compound, space group, case, method, result, experimental value
tetragonal Sr2ZrSnO6, P4/mmm, 9 GPa, DFT-PBE, lattice parameter along the a axis 4.080 Å; c lattice constant 8.099 Å; ρ_calc 5.925 g/cm^3; mean nearest-neighbour (NN) spacing 2.192 Å; shortest center-to-vertex distance in the Sn coordination polyhedron 2.004 Å; maximum first-shell Sn–neighbour separation r_max 2.040 Å, -
trigonal Cd2AsCl, P3m1, 6 GPa, DFT-PBEsol, lattice parameter along the a axis 4.490 Å; c lattice constant 5.418 Å; ρ_calc 5.883 g/cm^3; mean nearest-neighbour (NN) spacing 2.593 Å; shortest center-to-vertex distance in the Cl coordination polyhedron 2.593 Å; maximum first-shell Cl–neighbour separation r_max 2.709 Å, -
rhombohedral Sc2InGaO6, R3, -, DFT-PBEsol, lattice parameter along the a axis 5.301 Å; c lattice constant 14.00 Å; ρ_calc 5.418 g/cm^3; mean nearest-neighbour (NN) spacing 2.018 Å; shortest center-to-vertex distance in the In coordination polyhedron 2.113 Å; maximum first-shell In–neighbour separation r_max 2.266 Å, -
monoclinic In2GaAlO6, Cm, uniaxially strained by +1.2% along [100], DFT-PBE, lattice parameter along the a axis 12.47 Å; length of lattice vector b 3.158 Å; c lattice constant 6.420 Å; ρ_calc 5.782 g/cm^3; mean nearest-neighbour (NN) spacing 1.959 Å; shortest center-to-vertex distance in the In coordination polyhedron 2.024 Å, -
tetragonal LaFePtGe2, I-4m2, (001)-plane biaxial strain: +1.5%, DFT-PBE, lattice parameter along the a axis 4.386 Å; c lattice constant 10.09 Å; ρ_calc 9.156 g/cm^3; mean nearest-neighbour (NN) spacing 2.670 Å; shortest center-to-vertex distance in the Ge coordination polyhedron 2.503 Å; maximum first-shell Ge–neighbour separation r_max 2.633 Å, -
monoclinic ordered Ta0.5Nb0.5P, Pc, (001)-plane biaxial strain: -1.5%, DFT-PBEsol, lattice parameter along the a axis 4.620 Å; length of lattice vector b 4.620 Å; c lattice constant 6.175 Å; ρ_calc 9.125 g/cm^3; mean nearest-neighbour (NN) spacing 2.502 Å; shortest center-to-vertex distance in the Nb coordination polyhedron 2.503 Å, -
tetragonal CsNaPb2Br6, P4/mmm, -, DFT-PBEsol, lattice parameter along the a axis 5.858 Å; c lattice constant 11.73 Å; ρ_calc 4.331 g/cm^3; mean nearest-neighbour (NN) spacing 3.157 Å, -
trigonal SiC, P3m1, -, DFT-PBEsol, lattice parameter along the a axis 3.078 Å; c lattice constant 12.59 Å; ρ_calc 3.222 g/cm^3; mean nearest-neighbour (NN) spacing 1.885 Å; shortest center-to-vertex distance in the C coordination polyhedron 1.884 Å; maximum first-shell C–neighbour separation r_max 1.893 Å, SiC (phase not stated): density = 3.22 g/cm³ (true density)
monoclinic SnPtS4, P2/m, 2 GPa, PBE+D3(BJ), lattice parameter along the a axis 5.055 Å; length of lattice vector b 3.624 Å; c lattice constant 6.240 Å; ρ_calc 6.422 g/cm^3; mean nearest-neighbour (NN) spacing 2.423 Å; shortest center-to-vertex distance in the Sn coordination polyhedron 2.539 Å, -
orthorhombic FeB4, Pnnm, (100)-plane biaxial strain: -0.8%, DFT-PBEsol, lattice parameter along the a axis 4.499 Å; length of lattice vector b 5.223 Å; c lattice constant 2.966 Å; ρ_calc 4.721 g/cm^3; mean nearest-neighbour (NN) spacing 1.752 Å; shortest center-to-vertex distance in the Fe coordination polyhedron 1.986 Å, "FeB4 (Pnnm): a = 4.579, b = 5.298, c = 2.999 Å (diffraction, on the paper's own axes)"
monoclinic BaSrSb4O12, P2/m, -, DFT-PBEsol, lattice parameter along the a axis 5.324 Å; length of lattice vector b 9.225 Å; c lattice constant 5.592 Å; ρ_calc 5.466 g/cm^3; mean nearest-neighbour (NN) spacing 2.074 Å; conventional unit cell angle β 90.06 deg, -
tetragonal CdPbO2, P4mm, 3 GPa, DFT-PBEsol, lattice parameter along the a axis 4.199 Å; c lattice constant 3.643 Å; ρ_calc 9.090 g/cm^3; mean nearest-neighbour (NN) spacing 2.241 Å, -